Compound  Space group  System  Theory  Remark  Work function Φ [eV]  observed
delta′-NbN  -  (10-10) surface plane, film thickness 10.3 Å  PW91  -  3.73  NbN (phase not stated): work function 3.92 eV
W2Mo  C2/m  (110) surface, 9.0 Å film  DFT-PBE  -  3.96  -
C1 Nb1 V1  P3m1  (11-20) surface plane, film thickness 4.5 Å  WC  -  3.17  -
In1 Ni2 Sn1  Fm-3m  (110) surface plane, film thickness 6.7 Å  vdW-DF-C09  -  4.38  -
Ag1 Au2 Cu1 Sn2  Immm  (100) surface plane, film thickness 8.1 Å  DFT-PBE  -  4.37  -
theta-TaN  P-6m2  (11-20) surface plane, film thickness 13.3 Å  DFT-PBE  -  4.44  TaN (phase not stated): work function 4.3 eV (film, approximate, gate metal)
Co1 Ni2 Si6  P-3m1  (10-10) surface plane, film thickness 13.1 Å  DFT-r2SCAN  -  4.88  -
Al2MnCu  P4/mmm  (110) surface, 4.0 Å film  DFT-PBEsol  -  4.58  -
As2 Fe2 K1  I4/mmm  (101) surface plane, film thickness 3.6 Å  DFT-PBE  -  4.25  -
BP  -  (110) film, about 8 Å thick, with Sb for the outermost P  DFT (LDA)  -  4.41  -
Hf1 O4 V1  Cmmm  (010) surface plane, film thickness 13.3 Å  DFT-PBE  -  5.15  -
C3 Nb1 Ta2  Immm  (010) surface plane, film thickness 6.7 Å  DFT (LDA)  -  3.82  -
C11b FeAl<sub>2</sub>  -  (110) surface plane, film thickness 6.3 Å  DFT-PBEsol  doubtful  4.47  -
PbTiTe3  R3m  sheet, 2 layers  DFT-PBE  doubtful  4.28  -
Si4 Ta1 W1  Cmmm  (010) surface plane, film thickness 11.9 Å  r2SCAN+SOC  -  4.33  -
CuAl2-type Zr<sub>2</sub>Ni  -  (101) surface plane, film thickness 6.1 Å  DFT-r2SCAN  -  3.56  -
B2 AlPd  -  (110) surface plane, film thickness 10.8 Å  DFT-PBEsol  -  4.81  -
rock-salt ZrN  -  (001) surface plane, film thickness 6.8 Å  DFT-PBEsol  doubtful  2.29  ZrN (Fm-3m): work function 3.9 eV
ε-TiO  -  (10-10) surface plane, film thickness 15.6 Å  DFT-PBE  -  3.69  TiO (phase not stated): work function 4.7 eV (photoemission spectroscopy)
4H-Ag  -  (0001) surface plane, film thickness 12.1 Å  DFT-PBEsol  -  4.66  Ag (fcc, Fm-3m): work function 4.3 eV
Nb1 O6 Ru1 Sr2  I4/m  (100) surface plane, film thickness 11.1 Å  DFT-PBEsol  -  4.02  -
pseudobrookite Fe<sub>2</sub>TiO<sub>5</sub>  -  (001) surface plane, film thickness 15.2 Å  DFT-PBE  not the ground state  5.03  -
3R-TaS2  R3m  sheet, 3 layers  DFT-r2SCAN  -  6.09  TaS2 (P63/mmc): work function 5.6 eV
ε-Fe  -  (0001) surface plane, film thickness 3.8 Å  DFT-PBE  doubtful  5.01  Fe (β, Im-3m): work function 4.62 eV (relatively uncertain, photoemission)
Al2 Cu1 Mg1  Cmcm  (001) surface plane, film thickness 14.2 Å  DFT (LDA)  -  4.40  -
S1 Se1 Sn1  -  arsenic at the selenium position (As<sub>Se</sub>) in a sheet, doped with 14.3% arsenic  DFT-PBE  doubtful  5.77  -
B20 NiSi  P213  (001) surface, 9.0 Å film  DFT-PBE  -  4.72  NiSi (Pnma): work function 4.84 eV
Al4 Co1  R-3m  (10-11) surface plane, film thickness 4.9 Å  PW91  -  4.00  -
Al2 Ti1  Cmmm  (100) surface plane, film thickness 7.9 Å  DFT-r2SCAN  -  4.24  -
Au4 Pd1  C2/m  (001) surface plane, film thickness 12.0 Å  revPBE  -  4.73  -
rhombohedral Sb  -  (11-20) surface plane, film thickness 8.8 Å  DFT (LDA)  -  4.59  Sb (R-3m): work function 4.7 eV
Mo1 Si2  -  (100)-oriented film, thickness ≈ 8 Å  DFT-PBEsol  -  4.86  -